Simulation summary

* Ba3Fe2PbO9 [P-3m1]: r2SCAN+rVV10 (remark: not the ground state) volume 13.1 Å³/atom
* CuAu-ordered copper indium diselenide: rSCAN volume 24.6 Å³/atom; vs observed: CuInSe2 (I-42d): volume = 24.26 Å³/atom (diffraction)
* HfZrGe$_2$O$_8$ [I$\bar{4}$m2]: PET-MAD-S 1.6 (machine-learned potential) volume 11.7 Å³/atom
* Sr$_2$NbO$_4$ [I4/mmm], uniaxial [110] strain of +2%: vdW-DF-cx volume 14.8 Å³/atom
* CsRb$_2$NbSe$_3$Te [Cm], uniaxial [010] strain of +3%: LDA volume 35.5 Å³/atom
* Ti$_4$SnGeAs$_2$Te$_4$ [I$\bar{4}$2m]: LDA volume 19.5 Å³/atom
* Y$_3$CuZrS$_7$ [P6$_3$mc]: PET-MAD-S 1.6 (machine-learned potential) volume 21.5 Å³/atom
* ZrBiSe [Immm]: optB88-vdW volume 25.2 Å³/atom